According to PET-MAD-S 1.6 (machine-learned potential), MgZnO2 (Cm, #8) has an atomic volume of 11.8 Å³ per atom.
According to PET-OMat-S (machine-learned potential), Pd3IrPt2Ge3 (Pm) (+1.5% biaxial strain in the (010) plane) has an atomic volume of 15.7 Å³ per atom.
At the r2SCAN level, Sr2FeTaO6 (P4/mmm, #123) (-0.8% uniaxial strain along [100]) shows an atomic volume of 12.7 Å³ per atom. As measured, unstrained Sr2FeTaO6 (P21/c) has a volume of 12.57 Å³/atom (diffraction).
According to rev-vdW-DF2, WMo3Se2Te6 (Pm, #6) (+1% biaxial strain in the (001) plane) has an atomic volume of 24.6 Å³ per atom.
According to PET-OMAD-S+D3(BJ) (machine-learned potential), In2GaAs3 (Imm2) has an atomic volume of 25.5 Å³ per atom.
At the SevenNet-0 (machine-learned potential) level, La2FeVS6 (Fm-3m, #225) shows an atomic volume of 18.6 Å³ per atom.
At the PBE level, hcp Re (-1.6% uniaxial strain along [1-100]) shows an atomic volume of 14.8 Å³ per atom. Measurements on unstrained Re (P63/mmc) find a volume of 14.71 Å³/atom (diffraction).
According to PET-OMat-S (machine-learned potential), MoC (P63/mmc, #194) has an atomic volume of 10.5 Å³ per atom.
At the PBEsol level, Zn2SiGeP4 (Pc, #7) shows an atomic volume of 19.2 Å³ per atom.
At the r2SCAN level, RbPb2PBr2 (P-6m2, #187) (+2% biaxial strain in the (0001) plane) shows an atomic volume of 33.5 Å³ per atom.
At the PBEsol level, Hf3Si3N8 (R3, #146) shows an atomic volume of 11.6 Å³ per atom.
At the PET-OMat-S (machine-learned potential) level, Pb3Sn2ZnS6 (P4mm) (at 0.5 GPa) shows an atomic volume of 25.0 Å³ per atom.
At the Stillinger-Weber (force field) level, Zn2STe (P-4m2, #115) shows an atomic volume of 24.2 Å³ per atom.
According to PBEsol, CoPd2NiAl4 (I4mm, #107) has an atomic volume of 12.9 Å³ per atom.
At the LDA level, Ga2NAs (P-4m2, #115) shows an atomic volume of 16.3 Å³ per atom.
At the rev-vdW-DF2 level, InB2P3 (Cmcm, #63) shows an atomic volume of 18.7 Å³ per atom.